Calculated properties

PET-OMat-S (machine-learned potential) run on In₄NPSbAs (I4̄, no. 82) finished: bulk elastic modulus = 58 GPa
PET-OMat-S (machine-learned potential) run on ordered Cd₀.₆Zn₀.₄Se₀.₂Te₀.₈ (R3m, no. 160) finished: bulk elastic modulus = 38 GPa
r²SCAN run on A15 V3Pd (Pm-3n) finished: formation energy per atom = -0.15 eV per atom
PBEsol run on barium copper oxide (BaCu₂O₂) (I4₁/amd, no. 141) (remark: doubtful) finished: mean high-frequency relative permittivity = 6.264, long-wavelength refractive index n_∞ averaged over polarisation directions = 2.503
PBEsol run on CaRhSn₃ intermetallic (I4mm, no. 107) finished: basal-plane ρλ = 24.27 10⁻¹⁶ Ω m², ρλ along the c-axis = 15.84 10⁻¹⁶ Ω m², Hill-averaged Poisson ratio = 0.402, longitudinal sound speed in the polycrystalline material = 3.722 km/s, transverse acoustic velocity v_T in polycrystalline form = 1.507 km/s, Debye temperature derived from elastic moduli = 174.9 K
r²SCAN run on strontium iron oxide (Sr₃Fe₂O₅) (Immm, no. 71) finished: average volume per atom = 14.4 Å^3/atom
PET-MAD-S 1.6 (machine-learned potential) run on yttrium scandium gold silicide (Y₃Sc₃AuSi₂) (P6̄2m, no. 189) finished: bulk elastic modulus = 78 GPa
r²SCAN run on CaFeCoP2 (I-4m2) (remark: doubtful: it relaxed to a cell whose proportions differ from the given one's by over 8%) finished: formation energy per atom = -0.80 eV per atom
PBEsol run on yttrium zinc tin nitride (Y₂ZnSnN₄) (Pm, no. 6) finished: average of the 4 shortest interatomic distances from the Y site = 2.278 Å
r2SCAN+D3(BJ) run on β-tellurium trioxide, -1.6% uniaxial strain along [0001] finished: computed bandgap = 2.11 eV; vs expt.: unstrained TeO3 (VF3-type rhombohedral (phase I, beta-TeO3), R-3c): band gap = 3.25 eV (powder)
PBEsol run on RbInSbH (P3m1, no. 156) finished: Debye temperature derived from elastic moduli = 187.5 K
PET-OMAD-S+D3(BJ) (machine-learned potential) run on zinc hafnium oxide (ZnHfO₃) (R3c, no. 161) finished: elastic constant C44 = 69.88 GPa, ω_max(Γ) of the simulation cell = 754.0 cm^-1, Hill-averaged Poisson ratio = 0.335, longitudinal sound speed in the polycrystalline material = 5.674 km/s, transverse acoustic velocity v_T in polycrystalline form = 2.828 km/s, Debye temperature derived from elastic moduli = 421.8 K
EAM (force field) run on hcp silver, +6.75% shear strain between [0001] and [11-20] finished: wavenumber of the lowest-lying optical phonon at the Brillouin zone centre (negative if imaginary) = 70.97 cm^-1
PET-OMat-S (machine-learned potential) run on Sn2PbTe3 (P6322) (remark: doubtful: the cell and its end members may not have kept one structure) finished: enthalpy of mixing ΔH_mix from the P63/mmc end members PbTe and SnTe = 3.420 meV atom⁻¹
PBEsol run on BaPb3Te4 (Cmmm) finished: bulk elastic modulus = 41 GPa
LDA run on Mg5S4Te (I-4) finished: formation energy per atom = -1.29 eV per atom